First-principles data

At the DFT-PBEsol level, trigonal Ge3Si (P3m1, no. 156) shows a volume of 22 Å³/atom.

According to DFT (r2SCAN), WC-type vanadium mononitride has a volume of 9 Å³/atom. As measured, VN (Fm-3m) has a volume of 8.77 Å³/atom (diffraction).